Simulation summary

Task: estimate the r2SCAN result for PuSrRb2O6 [Fm-3m, cubic].
Answer: calculated smallest direct gap including spin–orbit coupling (SOC) 0.42 eV

Q: What does r2SCAN give for Zn4Ni [I4/m, tetragonal]?
A: The magnitude of the Zn quadrupole coupling constant is 8.27 MHz and the maximum zinc nuclear quadrupole resonance (NQR) frequency is 2.24 MHz.

Task: estimate the r2SCAN+rVV10 result for CuBrCl3 [P-1, triclinic].
Answer: ε″ (interband, 3 eV) 4.3 and ε″ (interband, 5 eV) 0.73

Q: What does r2SCAN+rVV10 give for the 121Sb Mössbauer spectrum of BiSr8Sb3I4 [R-3m, rhombohedral]?
A: The antimony isomer shift referenced to InSb is 1.54 mm/s, the quadrupolar coupling constant at the Sb nucleus is -2.51 mm/s, the main component V_zz of the EFG tensor at Sb is 5.73 ×10²¹ V/m² and the (V_xx − V_yy)/V_zz at the Sb site is 0.10.

Task: estimate the r2SCAN result for In2ScNaF6 [R3m, rhombohedral].
Answer: m*_DOS (electrons) 1.2 m_e, effective density of states in the conduction band at 300 K 3.1e+19 cm⁻³, energy offset of the second conduction band from the first 0.93 eV, effective mass (holes) 2.2 m_e, DOS effective mass m*_DOS (holes) 4.6 m_e and N_V (300 K) 2.5e+20 cm⁻³

Q: What does r2SCAN+rVV10 give for AgSrSb2 [P4/nmm, tetragonal]?
A: The mean atomic volume is 28 Å³/atom.

Q: What does r2SCAN give for Nb2Ni2Zn [P4/mbm]?
A: The Drude plasma frequency is 3.38 eV, the root-mean-square Fermi velocity is 2.81 ×10⁵ m/s, the ρλ is 12.6 ×10⁻¹⁶ Ω m², the ħω_p,min is 3.25 eV, the ω_p,max is 3.62 eV and the resistivity × MFP along the best axis is 11.3 ×10⁻¹⁶ Ω m².

Q: What does r2SCAN + SOC give for RhZnRbF6 [Imma, orthorhombic]?
A: The energy separation of the spin-split valence bands is 0.00 meV, the k-linear spin-splitting coefficient of the valence band is 0.00 eV Å, the spin splitting Δ_CB is 0.00 meV and the conduction-band spin-splitting coefficient α is 0.00 eV Å.

Q: What does r2SCAN+rVV10 give for ThAg2Cs2Se4 [C2/m, monoclinic]?
A: The m*_DOS (electrons) is 0.81 m_e, the effective density of states in the conduction band at 300 K is 1.8e+19 cm⁻³, the energy offset of the second conduction band from the first is 0.52 eV, the effective mass (holes) is 0.99 m_e, the DOS effective mass m*_DOS (holes) is 2.7 m_e and the N_V (300 K) is 1.1e+20 cm⁻³.

Task: estimate the r2SCAN result for Pd2Sc7Te2 [Imm2, orthorhombic].
Answer: mean atomic volume 23 Å³/atom

Task: estimate the HSE06 result for HfScAgS4 [Imma, orthorhombic].
Answer: calculated band gap E_g 1.6 eV

Task: estimate the HSE06 result for BiB2O4(OH) [P31].
Answer: calculated E_g^dir 5.37 eV, calculated E_gap with SO coupling 4.30 eV and calculated smallest direct gap including spin–orbit coupling (SOC) 4.45 eV
In experiments on it, the band gap is 4.28 eV (powder, 295 K, UV-Vis diffuse reflectance).

Q: What does r2SCAN give for Rh2YBa3O9 [P-3m1, trigonal]?
A: The shear elastic modulus is 75.5 GPa, the modulus of elasticity is 194 GPa, the Poisson's ratio σ is 0.29, the density is 6.78 g/cm^3, the bulk modulus is 153 GPa and the universal anisotropy index A^U is 0.00.

Q: What does r2SCAN give for Ni16GeP5 [P-1, triclinic]?
A: The Drude plasma frequency is 2.26 eV, the root-mean-square Fermi velocity is 2.14 ×10⁵ m/s, the ρλ is 22.1 ×10⁻¹⁶ Ω m², the ħω_p,min is 1.63 eV, the ω_p,max is 2.73 eV and the resistivity × MFP along the best axis is 16.2 ×10⁻¹⁶ Ω m².

Task: estimate the r2SCAN result for beryllium diphosphide (BeP2) [C2/c, monoclinic].
Answer: Pugh's ratio B/G 1.22, longitudinal sound velocity v_L 8.92 km s⁻¹, transverse elastic wave velocity v_t 5.58 km s⁻¹, average acoustic velocity 6.15 km s⁻¹, Debye characteristic temperature 730 K and κ_L,min 1.8 W/mK

Task: estimate the r2SCAN result for YTiO3F [C2/m].
Answer: calculated E_g^dir 4.07 eV

Task: estimate the r2SCAN result for sodium gadolinium sulfide (NaGdS2) [R-3m, rhombohedral].
Answer: mean atomic spin moment of gadolinium including its induced spin density 7 μB

Q: What does r2SCAN give for Ti3Rb2O7 [P21/m, monoclinic]?
A: The m*_DOS (electrons) is 6.6 m_e, the effective density of states in the conduction band at 300 K is 4.3e+20 cm⁻³, the energy offset of the second conduction band from the first is 0.04 eV, the effective mass (holes) is 9.7 m_e, the DOS effective mass m*_DOS (holes) is 14 m_e and the N_V (300 K) is 1.4e+21 cm⁻³.

Q: What does r2SCAN+U give for cobalt borate phosphate (Co3(BO3)(PO4)) [Cm, monoclinic]?
A: The O 2p electron count per atom (filled states) is 5.1 and the centroid of the occupied O 2p PDOS (E_VBM = 0) is -3.74 eV.

Q: What does r2SCAN give for SrLa12Ni6 [Im-3]?
A: The ΔE_f is -0.2 eV atom⁻¹.

Task: estimate the r2SCAN result for Ti5As3N [P63/mcm].
Answer: Ti 3d partial density of states at the Fermi level per eV per Ti atom 1.14, As 4s partial density of states at the Fermi level per eV per As atom 0.019, As 4p partial density of states at the Fermi level per eV per As atom 0.099 and N 2p partial density of states at the Fermi level per eV per N atom 0.10

Task: estimate the r2SCAN result for ScZr2NiCu2Al3 [Amm2].
Answer: magnitude of the Zr quadrupole coupling constant 23.0 MHz, maximum zirconium nuclear quadrupole resonance (NQR) frequency 6.51 MHz, main component V_zz of the EFG tensor at Ni -2.74 ×10²¹ V/m², (V_xx − V_yy)/V_zz at the Ni site 0.33, magnitude of the Ni quadrupole coupling constant 10.7 MHz and maximum nickel nuclear quadrupole resonance (NQR) frequency 5.45 MHz

Task: estimate the r2SCAN result for Ti4PS5 [C2/m, monoclinic].
Answer: ε″ (interband, 0.5 eV) 19, ε″ (interband, 0.75 eV) 19, ε″ (interband, 1 eV) 17, ε″ (interband, 1.25 eV) 13, ε″ (interband, 1.5 eV) 12 and ε″ (interband, 2 eV) 9.5

Task: estimate the r2SCAN result for VLaSe3 [Pnma, orthorhombic].
Answer: centroid of the occupied Se 4p PDOS (E_VBM = 0) -3.02 eV